First-principles data

Crystal	Space group	Case	Functional	Remark	Result	measured
copper zinc tin sulphide (Cu2ZnSnS4)	I-4, No. 82	biaxial ε∥ = +2.4%, (110) plane	GGA-PBEsol	-	energy difference ΔE with respect to the unstrained lattice 9.132 meV atom⁻¹; direction-averaged in-plane stress σip (positive for tension) 3.179 GPa	-
FePt6Ag	P4/mmm, No. 123	-	GGA-PBEsol	-	V/N 15 Å³ per atom	-
Ta3Nb4	I4/mmm, No. 139	-	DFT-LDA	doubtful: it includes the strain energy of another functional's geometry	E_f 0.0 eV/atom	-
C7H5IO2	P2_1, No. 4	at 3 GPa	HSE06+D3(BJ)	-	calculated smallest direct gap 2.714 eV; hole effective mass (harmonic mean over directions) 1.208 m_0	-
VCr7	I4/mmm, No. 139	at 6 GPa	TM	-	V/N 11 Å³ per atom	-
PtAgF6	R-3, No. 148	initial space group R-3	GGA-PBEsol	-	E_f -1.3 eV/atom	-
Ca2ZrPdO6	Fm-3m, No. 225	-	r2SCAN meta-GGA	-	V/N 13 Å³ per atom	-
Co2Ni2Cu3	Imm2, No. 44	at 16 GPa	DFT-LDA	-	calculated band gap Eg 0.0 eV	-
ScRh4Al3	R-3m, No. 166	lattice fixed to that of ScRh4Ga3	r2SCAN meta-GGA	-	second-order elastic constant C33 322.9 GPa; second-order elastic constant C44 95.13 GPa; ν_VRH 0.279; isotropic aggregate VP 6.307 km/s; polycrystalline shear wave velocity 3.495 km/s; Debye temperature derived from elastic moduli 479.2 K	-
Mg4Rh2PtAu	R-3m, No. 166	biaxial ε∥ = -1%, (0001) plane	r2SCAN meta-GGA	-	DOS near EF (about ±0.2 eV) 0.150 states/eV per atom; energy difference ΔE with respect to the unstrained lattice 2.716 meV atom⁻¹; direction-averaged in-plane stress σip (positive for tension) -2.844 GPa	-
C2N2Se4	P2_1/c, No. 14	-	N12	doubtful: it includes the strain energy of another functional's geometry	E_f 0.4 eV/atom	-
Hf5C4O	R-3m, No. 166	-	HSE06 hybrid DFT	-	E_f -1.4 eV/atom	-
monoclinic benzene (C6H6)	P21/c	at 0.5 GPa	rVV10	-	me* 1.32 m_0	-
CaPdP	P63/mmc	+2% biaxial strain in the (10-10) plane	rMS-RPBEl	-	DOS near EF (about ±0.2 eV) 0.526 states/eV per atom; energy difference ΔE with respect to the unstrained lattice 6.884 meV atom⁻¹; direction-averaged in-plane stress σip (positive for tension) 2.579 GPa	-
Ti4FeCo3	P4/mmm, No. 123	-	SevenNet-0 (machine-learned potential)	without LO-TO splitting	highest-frequency Γ mode without LO–TO splitting 256 cm⁻¹	-
CsRb2IrO4	I-4m2, No. 119	-	HSE06 hybrid DFT	-	calculated band gap Eg 1.6 eV	-
V2MoS8	Cmm2, No. 35	-	r2SCAN+D3(BJ)	-	longest S–neighbour distance in the first coordination sphere 2.382 angstrom	-
Nb4B2SnSe	P-6m2, No. 187	-	MACE-MPA-0 (machine-learned potential)	without LO-TO splitting	highest-frequency Γ mode without LO–TO splitting 443 cm⁻¹	-
C4H8N2O2Se	P-1, No. 2	at 1.5 GPa	HSE06+D3	-	V/N 9 Å³ per atom	-
In3S4	Fd-3m	-	HSE06 hybrid DFT	-	V/N 24 Å³ per atom	volume = 22.02 Å³/atom (diffraction)
Fe3Pt12Cu	P4/mmm, No. 123	-	r2SCAN+rVV10	not the ground state	V/N 14 Å³ per atom	-
Rb2MoOCl5	I4mm, No. 107	-	GGA-PBEsol	-	magnetization M 0.1 μ_B/atom	-
Ti2Al3Co3	R-3m, No. 166	lattice fixed to that of Ti2Al3Pt3	GGA-PBEsol	-	calculated band gap Eg 0.0 eV	-
MgCd4Zn3S8	P3m1, No. 156	-	r2SCAN meta-GGA	-	calculated smallest direct gap 1.764 eV	-
ZrNbSi2Bi2	P4mm, No. 99	-	r2SCAN meta-GGA	-	B0 109 GPa	-
Pb6Cd2TeSSe6	I4mm	-	SevenNet-0 (machine-learned potential)	-	E_f -0.5 eV/atom	-
ScPt5As	P4/mmm, No. 123	-	MACE-MPA-0 (machine-learned potential)	-	second-order elastic constant C44 64.90 GPa; ν_VRH 0.348; isotropic aggregate VP 4.205 km/s; polycrystalline shear wave velocity 2.031 km/s; Debye temperature derived from elastic moduli 266.9 K	-
tungsten(IV) sulfide (WS2)	-	atomically thin sheet	HSE06 hybrid DFT	-	calculated smallest direct gap 2.249 eV	-
C10H8Br2Cl2N2Pt	P-1, No. 2	at 1 GPa	rVV10	-	V/N 12 Å³ per atom	C10H8Br2Cl2N2Pt (P-1) at ambient pressure: volume = 13.07 Å³/atom (150 K, diffraction)
RbLiPtF6	P-31m, No. 162	-	SCAN+rVV10	doubtful: it includes the strain energy of another functional's geometry	energy relative to the ordered P312 structure 594.5 meV atom⁻¹	-
CH3Cl	Cmc2_1, No. 36	at 3 GPa	HSE06+BSE	-	Eb^exc of the direct-exciton ground state 2.284 eV; energy of the lowest optically active exciton 6.594 eV; n(589 nm) with excitonic effects 1.789	-
Zn3STe2	P3m1, No. 156	-	HSE06 hybrid DFT	-	calculated band gap Eg 1.2 eV	-